First-principles data

formula; space group; case; functional; remark; result; lab value
H₂Mg₂O₃; P3̄m1, trigonal; -; rev-vdW-DF2; -; "calculated maximum bandgap in the neighbourhood of the Fermi energy 3.874 eV; calculated electronic gap between occupied and empty levels 3.874 eV"; -
GaSbSe₂Te; R3m, rhombohedral; free-standing 2D crystal, 2 layers; PBE+D3(BJ); -; "nearest-neighbor distance averaged over all atoms 2.731 angstrom; thickness t measured between outermost atomic centres 16.13 angstrom; mean interlayer d-spacing 9.374 angstrom"; -
ClCu; P4₂/ncm, tetragonal; free-standing 2D crystal, 4 layers; r2SCAN+rVV10; -; IP 6.0 eV; -
C₆MoSi₂Ti₃; C2, monoclinic; (100) face, 14.5 Å film; r2SCAN+D3(BJ); -; calculated energy band gap 0.0 eV; -
Pb₃SSe₂; Immm, orthorhombic; -; SevenNet-0 (machine-learned potential); -; formation energy -0.6 eV atom⁻¹; -
SSeSn₂Te₂; P3m1, trigonal; I_Te (site 1 of 2), 1 in 8; r2SCAN+rVV10; -; D(E) averaged from about 0.4 eV below to about 0.4 eV above EF 0.287 states/eV per atom; -
O₃W; P4/nmm, tetragonal; -; CHGNet 0.3.0 (machine-learned potential); -; atomic volume 14 Å^3/atom; volume = 13.83 Å³/atom (diffraction)
SnPtS2TeSe; Pm; -; PBE+D3(BJ); -; calculated energy band gap 0.0 eV; -
Co₃Ge₂Hf₃Si; P6̄, hexagonal; -; RPBE; doubtful; net spin moment 0.1 μB per atom; -
Ba₂O₆TiZr; Fm3̄m, cubic; Zrᵢ⁰, 30-atom cell; r²SCAN; doubtful; total magnetization of the cell 1.992 Bohr magnetons; -
Pb₆S₅Se; C2/m, monoclinic; (010) face, 6.4 Å film; PBE; -; "nearest-neighbor distance averaged over all atoms 2.851 angstrom; height difference between the highest and lowest nuclei in the film 4.105 angstrom; shortest interatomic distance d_min 2.817 angstrom"; -
Al₂Si₂Sr; P3̄m1, trigonal; -; r²SCAN; -; D(E) averaged from about 0.2 eV below to about 0.2 eV above EF 0.090 states/eV per atom; -
GaInSe₂; Cm, monoclinic; -; LDA; doubtful: it includes the strain energy of another functional's geometry; formation energy -0.5 eV atom⁻¹; -
BiSbSeTe₂; C2/m, monoclinic; -; PBE+D3; -; calculated lowest direct bandgap 0.150 eV; -
Ti2CoAuGe2; Pmn21; (100) surface, 5.7 Å film; PBEsol; -; "nearest-neighbor distance averaged over all atoms 2.444 angstrom; height difference between the highest and lowest nuclei in the film 5.229 angstrom; shortest interatomic distance d_min 2.283 angstrom"; -
InN; -; (112̄0) face, 5.4 Å film; PBEsol; doubtful: it includes the strain energy of another functional's geometry; γ_surf 1.5 J/m²; -
zinc-blende GaN; -; (110) face, 6.4 Å film; PBEsol; -; electron affinity χ 4.2 eV; GaN (P63mc): electron affinity = 4.1 eV
KMgSb; P4/nmm; -; PBE; -; "lattice parameter a 4.842 angstrom; c-axis lattice parameter 8.342 angstrom; theoretical density 3.145 g/cm^3; nearest-neighbor distance averaged over all atoms 3.178 angstrom; shortest interatomic distance d_min 2.944 angstrom"; a = 4.812, c = 8.202 Å
orthorhombic PdSi; -; -; AM05; -; D(E) averaged from about 0.2 eV below to about 0.2 eV above EF 0.287 states/eV per atom; -
ZnO; F-43m; (110) surface, 9.7 Å film; PBEsol; -; calculated energy band gap 1.1 eV; bulk ZnO (zinc blende, F-43m): band gap = 3.27 eV
Hg₄SeTe₃; Cm, monoclinic; -; Stillinger-Weber (force field); -; "modulus of rigidity (Hill average) 15.22 GPa; aggregate Young's modulus Y (VRH) 40.97 GPa; ω_max(Γ) of the simulation cell 200.2 cm⁻¹; VRH Poisson's ratio 0.346; polycrystalline longitudinal sound velocity 2.819 km/s; transverse wave speed cT in a polycrystalline solid 1.368 km/s"; -
K3AuSi3Ge; Pmn21; -; PET-MAD-S 1.6 (machine-learned potential); -; atomic volume 29 Å^3/atom; -
WMo; Cmmm; (100) surface, 4.7 Å film; EAM (force field); -; γ_surf 2.8 J/m²; -
MnSb2F12; -; Sn substituting for Sb in a sheet, 25% Sn; HSE06; -; "calculated maximum bandgap in the neighbourhood of the Fermi energy 1.827 eV; calculated electronic gap between occupied and empty levels 1.351 eV; total magnetization of the cell 9 Bohr magnetons; maximum atom-resolved spin moment 4.633 Bohr magnetons"; -